Mn$_2$PI (Cm, #8)
functional: r2SCAN
maximum site-projected spin moment: 4.078 μB

4H-SrMnO3 (P63/mmc), -4.5% biaxial strain in the (0001) plane, other dimensions held
functional: PBE
remark: not the ground state
maximum site-projected spin moment: 2.618 μB
average in-plane normal stress (+ tensile, − compressive): -17.00 GPa
experimental value: unstrained SrMnO3 (cubic perovskite, Pm-3m): ordered moment 2.6 μB (for Mn)

LiFeSi2O6 (C2/c)
functional: r2SCAN
maximum site-projected spin moment: 4.180 μB

HfFeSb (Pmc21)
functional: PBE
maximum site-projected spin moment: 1.240 μB

MnFe$_2$Al (R-3m, #166), biaxially strained by -1% in the (11-20) plane
functional: LDA
maximum site-projected spin moment: 1.928 μB
E$_{strain}$: 3.564 meV/atom
average in-plane normal stress (+ tensile, − compressive): -5.454 GPa

Rb$_2$MnFeF$_8$ (P2$_1$/c, #14)
functional: r2SCAN
maximum site-projected spin moment: 4.260 μB

Sr$_4$Cr$_6$WO$_{16}$ (C2, #5)
functional: r2SCAN
maximum site-projected spin moment: 2.790 μB

PbBiFeTiO$_6$ (Imm2, #44), biaxially strained by -0.5% in the (100) plane
functional: LDA
maximum site-projected spin moment: 4.013 μB

Cs$_2$FeP$_2$O$_7$ (Cc, #9)
functional: r2SCAN
maximum site-projected spin moment: 3.650 μB

SrMn2Sb2O7 (R32)
functional: PBE+U
maximum site-projected spin moment: 4.050 μB

glaserite-type Na$_3$FeP$_2$O$_8$
functional: r2SCAN
maximum site-projected spin moment: 4.200 μB

VWO$_5$ (Pmn2$_1$, #31), biaxially strained by +2.4% in the (001) plane
functional: WC
maximum site-projected spin moment: 0.560 μB

LaCr$_{12}$C$_6$ (R-3m, #166)
functional: PBE
maximum site-projected spin moment: 0.000 μB

cesium chromium tribromide (C2/m, #12)
functional: r2SCAN
maximum site-projected spin moment: 3.495 μB

KLiMn$_3$O$_6$ (C2, #5), P = 8 GPa
functional: PBE+U
maximum site-projected spin moment: 3.770 μB

ordered TiCl$_{1.5}$I$_{1.5}$ (Amm2, #38), +1% strain applied along the [100] axis
functional: optB88-vdW
maximum site-projected spin moment: 0.001 μB

Rb$_6$NiO$_4$ (P6$_3$mc, #186)
functional: PBE+U
maximum site-projected spin moment: 1.780 μB

Na$_8$Tl$_6$Co$_2$O$_9$ (P-3, #147)
functional: PBE+U
maximum site-projected spin moment: 2.610 μB

VWN2Se2 (P4/mmm), +3% biaxial strain in the (001) plane
functional: PBE
maximum site-projected spin moment: 1.097 μB

Tl$_2$Co$_2$O$_3$ (P4$_3$2$_1$2, #96)
functional: PBE+U
maximum site-projected spin moment: 2.620 μB

Fe2CoNi (P4/mmm)
functional: PBEsol
maximum site-projected spin moment: 2.720 μB

Y$_2$Mn$_{12}$As$_7$ (P-3, #147)
functional: PBE
maximum site-projected spin moment: 2.790 μB

SrMn$_2$As$_2$ (P-3m1, #164), biaxially strained by +1.6% in the (0001) plane
functional: BLYP
maximum site-projected spin moment: 4.004 μB
experimental value: unstrained SrMn2As2 (trigonal CaAl2Si2-type, P-3m1): ordered moment 3.6 μB (for Mn, neutron diffraction)

La$_2$V$_2$O$_7$ (Fd-3m, #227)
functional: PBEsol
maximum site-projected spin moment: 1.010 μB

MgGdPb (Pnma, #62)
functional: PBE+U
maximum site-projected spin moment: 7.070 μB

Rb$_2$CoAs$_2$O$_7$ (P-42$_1$m, #113)
functional: r2SCAN
maximum site-projected spin moment: 2.670 μB

Rb$_2$ReF$_6$ (P-3m1, #164)
functional: vdW-DF-C09
maximum site-projected spin moment: 2.204 μB

wurtzite manganese telluride, P = 3 GPa
functional: HSE06
maximum site-projected spin moment: 4.529 μB
experimental value: MnTe (hexagonal NiAs type, P63/mmc) at ambient pressure: ordered moment 4.8 μB (for Mn, neutron diffraction)

Cs2VPbCl6 (Fm-3m)
functional: PBE
maximum site-projected spin moment: 2.357 μB

SrCoV$_3$O$_8$ (R-3m, #166)
functional: PBE+U
maximum site-projected spin moment: 2.690 μB

Li$_4$Mn$_5$Sn$_3$O$_{16}$ (Cm, #8)
functional: PBE+U
maximum site-projected spin moment: 4.560 μB

Ti2NbVO8 (Cm), +1% biaxial strain in the (001) plane
functional: PBEsol
maximum site-projected spin moment: 1.354 μB
E$_{strain}$: 2.237 meV/atom
average in-plane normal stress (+ tensile, − compressive): 3.256 GPa